Computed values

With PBEsol, we obtain for PdFe4Ta [F-43m] a volume per atom of 12.2 Å3/atom.
Calculations on α-WC (+0.8% uniaxial strain along [0001]) with PBEsol yield a volume per atom of 10.4 Å3/atom. As measured, unstrained WC (P-6m2) has a volume of 10.38 Å³/atom (diffraction).
With r2SCAN, we obtain for ZnCaK2F6 [Fm-3m] (remark: doubtful) a hole effective mass m_h* harmonically averaged over directions of 2.099 m₀.
With BEEF-vdW, we obtain for Hg2STe [P3m1] a volume per atom of 33.0 Å3/atom.